Computed values

| compound | space group | system | theory | result | measured |
|---|---|---|---|---|---|
| Ba3Lu4O9 | R3 | -1.2% biaxial strain in the (10-10) plane | DFT-PBEsol | calculated band gap 3.45 eV | unstrained Ba3Lu4O9 (R3): band gap 5.64 eV (powder, diffuse reflectance) |
| monoclinic Cu2Se3SnTeZn | Cm | -1.2% biaxial strain in the (001) plane | DFT (LDA) | density of electronic states g(E) within roughly 0.2 eV on either side of the Fermi level 0.102 states/eV per atom | - |